First-principles data

Q: What does PBE give for the neutral mercury vacancy (V_Hg) in HgMg6Sn (space group P4/mmm, No. 123) (calculated in a cell of 32 atoms)?
A: The density of states N(E) averaged over approximately EF ± 0.4 eV is 0.392 states/eV per atom.

Q: What does PBE give for AuNi2 (space group C2/m, No. 12)?
A: The cell length a is 13.77 Å, the unit cell dimension b is 2.734 Å, the c-axis length is 4.515 Å, the calculated density is 12.94 g/cm³, the average nearest-neighbor distance is 2.577 Å and the β angle of the conventional unit cell is 108.3 °.

Task: estimate the SevenNet-0 (machine-learned potential) result for wolframite-type ScNbO4 (space group P2/c).
Answer: volume per atom 12 Å3/atom

Q: What does EAM (force field) give for CoPd2Ni2 (space group I4mm)?
A: The lowest ω_opt(Γ) (< 0 if imaginary) is 90.52 1/cm.

Q: What does r2SCAN give for Cr substituting for Fe in Fe2CoNi5 (space group Pmmm) (1 in 8) (remark: doubtful: it includes the strain energy of another functional's geometry)?
A: The substitutional energy is 0.8 eV.

Q: What does PBEsol give for MgCdSe2 (space group R3m) (remark: doubtful: it includes the strain energy of another functional's geometry)?
A: The E_form is -0.9 eV/atom.

Q: What does PW91 give for a free-standing 2D crystal of NbSSe (space group P63mc, No. 186) (1 ML)?
A: The density of states N(E) averaged over approximately EF ± 0.2 eV is 0.910 states/eV per atom.

Task: estimate the PBEsol result for the (001) surface of rock-salt InN (space group Fm-3m) (13.9 Å film) (remark: doubtful).
Answer: WF 4.3 eV

Task: estimate the PET-OMAD-S (machine-learned potential) result for AlGa2In3Sb6 (space group P1, No. 1).
Answer: bulk modulus B 45 GPa

Q: What does SevenNet-0 (machine-learned potential) give for C14 Mn2Zr?
A: The E_form is -0.2 eV/atom.
As measured, Mn2Zr (P63/mmc) has a formation enthalpy of -66.6 kJ/mol (high-temperature drop calorimetry).

Task: estimate the revTPSS result for the (100) facet of BaHfO6SrZr (space group I-4, No. 82) (slab thickness = 5.9 Å).
Answer: electron affinity (EA) 1.2 eV

Q: What does PBE give for a substitutional tellurium impurity at the sulfur site (Te_S) in beta-mercury(II) sulfide (space group F-43m, No. 216) (1 out of 16)?
A: The calculated occupied-unoccupied gap is 0.000 eV.